Computed values

r2SCAN+rVV10 run on tetragonal La2ScSi2 in P4/mbm, no. 127 finished: magnetic moment per atom = 0.08 μB per atom
r2SCAN+rVV10 run on trigonal LiHf3Se6 in P-31m, no. 162 finished: formation energy per atom = -1.54 eV atom⁻¹
rev-vdW-DF2 run on monoclinic ordered Zr0.5Ti0.5Te2 in P2/m, no. 10 finished: average volume per atom = 28.2 Å3/atom
r2SCAN with spin-orbit coupling run on hexagonal RbAu5 in P6/mmm, no. 191 finished: r²SCAN bandgap E_g with SOC = 0.00 eV
r2SCANh run on Ca3Ga3TaSi2O14 in P321 finished: average volume per atom = 12.2 Å3/atom; vs measured: volume 12.34 Å³/atom (293 K, diffraction)
r2SCAN+rVV10 run on monoclinic Hf3C2O in C2/m, no. 12 finished: average volume per atom = 12.2 Å3/atom
r2SCAN run on CuMnBr4 in I-4 finished: G-modulus = 5 GPa, Young's modulus = 12 GPa
r2SCAN+U+rVV10 run on calcite-type vanadium borate finished: average volume per atom = 8.9 Å3/atom; vs measured: volume 8.64 Å³/atom (diffraction)